| Formula | Space group | Case | Functional | Remark | Result | lab value |
|---|---|---|---|---|---|---|
| barium zirconate | I4/mcm, No. 140 | -1.5% uniaxial strain along [001], other dimensions held | r2SCAN | - | me* 0.51 m₀ | - |
| Cu2In2SeS3 | C2, No. 5 | - | r2SCAN+D3(BJ)-ATM | - | me* 0.07 m₀ | - |
| Ga2AlInS6 | Cm, No. 8 | - | SevenNet-l3i5 (machine-learned potential) | - | cell volume per atom 22.4 A^3/atom | - |
| PbAl2ZrO6 | Imm2 | -3% biaxial strain in the (010) plane | PBEsol | - | strain energy 19.93 meV per atom; average of the two in-plane principal stresses (tension taken as positive) -10.30 GPa | - |
| ZrSi5N8 | I-4 | on the lattice of GeSi5N8 | PBE0@PBE | - | calculated bandgap energy 5.65 eV | - |
| Hf2N2O | Cmc21, No. 36 | on the lattice of Ti2N2O | SevenNet-0 (machine-learned potential) | - | VRH shear modulus G 24.04 GPa; Young's modulus E in the Hill approximation 65.82 GPa; ν_VRH 0.369; longitudinal wave velocity of the polycrystalline aggregate 3.784 km/s; polycrystalline shear wave velocity 1.726 km/s; Debye temperature from elastic constants 227.5 K | - |
| Ta2NbP3 | Pmc21, No. 26 | - | PBE | - | cell volume per atom 16.3 A^3/atom | - |
| NiCuAl2 | P2/m, No. 10 | +0.5% biaxial strain in the (001) plane | PBEsol | - | cell volume per atom 12.8 A^3/atom | - |
| HfGe3O8 | P-42m, No. 111 | - | PBEsol | - | cell volume per atom 10.0 A^3/atom | - |
| CdHgSSe | P3m1, No. 156 | +1.6% uniaxial strain along [0001], other dimensions held | PBEsol | without LO-TO splitting | highest-frequency Γ mode without LO–TO splitting 248 1/cm | - |
| CrMoN2 | P-3m1, No. 164 | P-3m1 order with 62% unlike pairs | MACE-MPA-0 (machine-learned potential) | doubtful: the cells may differ in a second way, such as a distortion that only some of them made, so their differences needn't come from the stated change | energy relative to the Cm ordering -21.99 meV per atom | - |
| HfZr3O8 | Amm2, No. 38 | -1.5% biaxial strain in the (001) plane | HSE06@PBE | - | calculated minimum vertical band gap 6.379 eV | - |
| SiGe | Pmma, No. 51 | at 6 GPa | PBE | without LO-TO splitting | highest-frequency Γ mode without LO–TO splitting 509 1/cm | Si0.5Ge0.5 (diamond-type random alloy, Fd-3m): highest zone-centre phonon 490 cm⁻¹ (film, 300 K, Raman scattering) |
| Ag2Na2Cl3Br | Pmm2, No. 25 | +1.6% biaxial strain in the (001) plane | PET-OMAD-S (machine-learned potential) | - | cell volume per atom 22.3 A^3/atom | - |
| Li2IrOsO6 | R-3, No. 148 | -3% biaxial strain in the (0001) plane | SevenNet-0 (machine-learned potential) | - | cell volume per atom 9.9 A^3/atom | - |
| PtCuAl4 | P4/mmm, No. 123 | - | PBEsol | - | N(E) within ~0.2 eV of EF 0.359 states/eV per atom | - |